Computed values

1. Tl2VF6 (space group Fm-3m), neutral F interstitial, 36-atom cell: r2SCAN+rVV10 (remark: doubtful: the run may have ended in a false, metastable or unconverged electronic or spin state) density of electronic states g(E) within roughly 0.4 eV on either side of the Fermi level 0.320 states/eV per atom
2. Ca2Ni12P7 (space group P-6), S substituting for P (9-fold site), 1 in 14: r²SCAN lattice constant a 9.012 angstrom, lattice parameter c 3.668 angstrom, average bond length at the dopant site (9 nearest neighbors) 2.514 angstrom, change in average atomic volume 0.462 %
3. Nb2Cr3Al (space group R-3m), neutral Al-on-Cr antisite, 24-atom cell, from the pure elements: r²SCAN E_form -0.32 eV
4. Cs2 F4 O2 W1 (space group C2/m), (010)-oriented surface, slab thickness = 12.3 Å: MS0 (remark: doubtful: it includes the strain energy of another functional's geometry) surface energy σ 0.21 J/m^2
5. ordered Ga₀.₅Al₀.₅Sb (space group I4̄2d), (110)-oriented surface, slab thickness = 13.0 Å: HSE mean distance to the closest neighbouring atom 2.651 angstrom, height difference between the highest and lowest nuclei in the film 11.44 angstrom, shortest interatomic contact 2.631 angstrom
6. Co3 Mn1 (space group I4/mmm), (100)-oriented surface, slab thickness = 3.5 Å: PBEsol+SOC magnetic moment 2.31 μB per atom
7. Mo5 W4 (space group I4/mmm), (110)-oriented surface, slab thickness = 20.0 Å: r²SCAN surface energy σ 3.19 J/m^2
8. Cl6 Cu2 Sn1 (space group R3), isolated sheet, layer count 2: TASK (remark: doubtful) electron affinity 4.33 eV
9. O8 P2 W1 (space group C2/m): MGGAC theoretical largest energy gap near the Fermi level 2.710 eV, theoretical energy of the lowest unoccupied state relative to the highest occupied state 2.710 eV
10. Rh2 Y2 Zn1 (space group Immm), (010)-oriented surface, slab thickness = 5.8 Å: DFT-LDA WF 3.38 eV
11. Se1 Zn1 (space group P4/nmm): rVV10 mean atomic volume 23.0 A^3/atom; vs lab value: Se1 Zn1 (F-43m): volume 22.76 Å³/atom (diffraction)
12. C2 Mg1, (110)-oriented film, thickness ~14 Å, Ge replacing the outermost C atoms: HSEsol electron affinity 3.66 eV
13. B3 Ga1 In4 Sb8 (space group P3m1): r2SCAN-L mean atomic volume 27.7 A^3/atom
14. S2 Se2 V5 (space group C2/m), neutral vanadium vacancy (Vac(V)) (next to 2 S, 2 Se and 8 V), 27-atom cell, chemical potentials of the pure elements: HSE (remark: doubtful: it includes the strain energy of another functional's geometry) E_form 2.34 eV
15. Ge1 Nb1 Te4 (space group Cmc2₁), isolated sheet, number of layers: 1: r2SCAN+D3(BJ) density of electronic states g(E) within roughly 0.2 eV on either side of the Fermi level 0.430 states/eV per atom
16. Ga1 P1, substitutional bismuth impurity at the phosphorus site (BiP), with 12.5% bismuth: r²SCAN theoretical largest energy gap near the Fermi level 0.788 eV, theoretical energy of the lowest unoccupied state relative to the highest occupied state 0.788 eV; vs lab value: undoped Ga1 P1 (zinc blende, F-43m): band gap 2.34 eV (10 K)